Calculated properties

* Pt4PdLa2Ge3 (P-4m2): r2SCAN meta-GGA atomic volume 20 Å³ per atom
* Sn2NpNaCl8 (P-1): r²SCAN+U atomic volume 30 Å³ per atom
* Fe2NdBaO5 (P4/mmm): r²SCAN+U atomic volume 13 Å³ per atom [experimental value: volume = 13.40 Å³/atom (diffraction)]
* La2Rh5P2 (P4/mmm): r2SCAN meta-GGA atomic volume 18 Å³ per atom
* Pd3Se2S (P42/mbc): r2SCAN meta-GGA atomic volume 19 Å³ per atom
* Y2ZnTe (Cmcm): r²SCAN+rVV10 atomic volume 26 Å³ per atom
* Hf3NbFe4 (P4/mmm): r2SCAN meta-GGA atomic volume 15 Å³ per atom
* Ti2LiCl6 (C2/m): r²SCAN+U+rVV10 atomic volume 22 Å³ per atom
* Ag2Pt3Sr (P6/mmm): r2SCAN meta-GGA atomic volume 20 Å³ per atom
* NpCl6 (R-3): r²SCAN+rVV10 atomic volume 28 Å³ per atom
* Zr2GeSi (P21/m): r2SCAN meta-GGA atomic volume 18 Å³ per atom
* In4LaBa3 (P4/mmm): r2SCAN meta-GGA atomic volume 37 Å³ per atom
* AlW5 (Cmmm): r2SCAN meta-GGA atomic volume 16 Å³ per atom
* MoTi2Zr (P4/mmm): r2SCAN meta-GGA atomic volume 18 Å³ per atom
* Zn3Au2Ti (C2/m): r2SCAN meta-GGA atomic volume 16 Å³ per atom
* Ga4Ir2La3 (C2/m): r2SCAN meta-GGA atomic volume 22 Å³ per atom
* YCaLiBr6 (P-31c): r²SCAN+rVV10 atomic volume 29 Å³ per atom
* CdPtGd4 (F-43m): r2SCAN meta-GGA atomic volume 28 Å³ per atom
* Rh3Co3W2 (Pm): r2SCAN meta-GGA atomic volume 13 Å³ per atom
* BaHf4P6O24 (R-3): r2SCAN meta-GGA atomic volume 15 Å³ per atom
* Au2Ag13 (P-1): r2SCAN meta-GGA atomic volume 17 Å³ per atom
* GaNi2La2 (Cmmm): r2SCAN meta-GGA atomic volume 22 Å³ per atom
* Al2Eu3As4 (C2/c): r²SCAN+rVV10 atomic volume 25 Å³ per atom
* Ga3La10Sb3 (P-62m): r2SCAN meta-GGA atomic volume 33 Å³ per atom